According to HSE06, orthorhombic CsUZrTe₅ [No. 51] (+1.5% shear deformation between [001] and [010]) has a theoretical bandgap of 0.00 eV.

At the PET-OMat-S (machine-learned potential) level, orthorhombic CoAlSi [No. 62] shows an E_form of -0.48 eV per atom.

At the r²SCANh level, triclinic PSeSN₃Cl₂ [No. 2] (using the VSeSN₃Cl₂ cell parameters) shows a theoretical minimum vertical band gap of 1.021 eV.

At the r2SCAN level, tetragonal HfZrPt₂Pd₄ [No. 123] (under biaxial strain of +1.6% in the (110) plane, other dimensions fixed) (remark: doubtful: the average over energy may be far from the value at the Fermi level itself, and can even change the other way) shows a N(E) within ~0.2 eV of E_F of 0.292 states/eV per atom.

According to HSE06, cadmium dolomite (MgCdC₂O₆) (-1.5% uniaxial strain parallel to [112̄0]) has a theoretical minimum vertical band gap of 6.511 eV.

According to LDA, tetragonal CdHfF₆ [No. 123] (under biaxial strain of -2.25% in the (001) plane, other dimensions fixed) has a total energy per atom referenced to zero strain of 17.62 meV/atom and a mean biaxial stress (tension positive) of -7.031 GPa.

According to r2SCAN, orthorhombic Co₇Ni₅ [No. 25] has a net spin moment of 1.34 μB per atom.

As measured, InGaP2 (alloy, F-43m) has a band gap of 1.9 eV (295 K). At the GLLB-SC level, trigonal InGaP₂ [No. 156] shows a theoretical bandgap of 1.16 eV.

At the HISS level, trigonal NaCrS₂ [No. 164] (using the NaCrSe₂ cell parameters) shows a net spin moment of 0.75 μB per atom.

According to HSE06, Gd4PdO7 [C2/m] has a maximum site-projected spin moment of 6.844 Bohr magnetons.

According to rev-vdW-DF2, monoclinic C₁₄H₄Te₁₂ [No. 4] (remark: doubtful: it includes the strain energy of another functional's geometry) has an E_form of 0.69 eV per atom.

According to MACE-MPA-0 (machine-learned potential), cubic CoF₃ [No. 221] has a Hill shear modulus of 28.52 GPa, an E_Hill of 75.09 GPa, a single-crystal elastic constant C11 of 147.0 GPa, a single-crystal elastic constant C12 of 28.72 GPa, a single-crystal elastic constant C44 of 16.66 GPa and a Poisson's ratio (Voigt–Reuss–Hill average) of 0.316.

At the GLLB-SC level, triclinic C₈H₂₆Al₂N₄ [No. 2] (under 6 GPa pressure) shows a theoretical bandgap of 6.70 eV.

At the MACE-MPA-0+D3(BJ) (machine-learned potential) level, MgIn2Se4 [P-42m] shows a cell volume per atom of 28.1 Å³ per atom.

At the PBEsol level, Ag2AuSn [P3m1] shows a cell volume per atom of 18.8 Å³ per atom.

At the HSE06 level, monoclinic Rb₂InGaAs₂O [No. 8] (under 2 GPa pressure) shows a cell volume per atom of 24.9 Å³ per atom.

When unstrained InSe (phase not stated) is measured, the band gap is 1.32 eV (0 K). According to PBEsol, tetragonal InSe [No. 139] (under biaxial strain of +0.5% in the (001) plane) has a theoretical bandgap of 0.00 eV.

At the LDA (VWN) level, monoclinic LiVS₂ [No. 12] shows a N(E) within ~0.4 eV of E_F of 0.577 states/eV per atom and a maximum site-projected spin moment of 0.660 Bohr magnetons.

Experiment gives LaN (Fm-3m) a bulk modulus of 135.5 GPa (powder, high-pressure XRD). At the PBEsol level, cubic LaN [No. 225] (using the ThN cell parameters) shows a K_0 of 166 GPa.

At the GFN1-xTB (tight binding) level, ZrPt7 [Fm-3m] (+3% uniaxial strain along [111]) shows a total energy per atom referenced to zero strain of 1.170 meV/atom and a uniaxial stress (+ tensile, − compressive) of 0.923 GPa.

According to r²SCAN+D3(BJ), monoclinic Hf₂PtS₂Se₄ [No. 8] (remark: doubtful) has an orientationally averaged effective hole mass (harmonic average) of 0.420 m0.

At the WC level, CsMnOsO6 [P-31m] (remark: doubtful: it includes the strain energy of another functional's geometry) shows a total-energy difference E − E(ordered P312) of 98.33 meV/atom.

According to HSE06, monoclinic Sr₂MgCd₃ [No. 8] (using the Sr₂MgAl₃ cell parameters) has a N(E) within ~0.2 eV of E_F of 0.576 states/eV per atom.

According to PET-MAD-S 1.6+D3(BJ) (machine-learned potential), C10H18Br2N4S2Sn [P-1] (+1.2% uniaxial strain along [010]) (remark: doubtful: the cells may differ in a second way, such as a distortion that only some of them made, so their differences needn't come from the stated change) has a total energy per atom referenced to zero strain of -0.267 meV/atom.

At the MACE-MPA-0 (machine-learned potential) level, PdCo7Ge4 [P-3m1] (remark: without LO-TO splitting) shows a highest Γ-point phonon frequency of 257 1/cm.

At the LDA level, tetragonal CrCo₅ [No. 123] shows a net spin moment of 0.86 μB per atom.

At the PET-OMat-S (machine-learned potential) level, ZrRh6Ga [P4/mmm] shows a K_0 of 201 GPa.

At the r2SCAN level, rhombohedral MgCrF₆ [No. 148] shows a maximum site-projected spin moment of 1.884 Bohr magnetons.

In experiments on TiAl (phase not stated), the band gap is 0 eV (metallic, no gap). At the GW (G₀W₀@PBEsol) level, gamma-TiAl [No. 123] shows a theoretical bandgap of 0.00 eV.

At the vdW-DF2 level, AlBNP [C2/m] (at 10 GPa) shows a cell volume per atom of 12.6 Å³ per atom.

At the LAK level, hexagonal Pt₂Al₃ [No. 194] (under 6 GPa pressure) shows a N(E) within ~0.2 eV of E_F of 0.371 states/eV per atom.

At the r2SCAN level, hexagonal Ti₆Ge₂Si [No. 189] shows a single-crystal elastic constant C33 of 187.2 GPa, a single-crystal elastic constant C44 of 97.66 GPa, a Poisson's ratio (Voigt–Reuss–Hill average) of 0.255, a v_L (polycrystal) of 6.920 km s⁻¹, a polycrystalline shear wave velocity of 3.970 km s⁻¹ and an elastic Debye temperature θ_D of 520.5 K.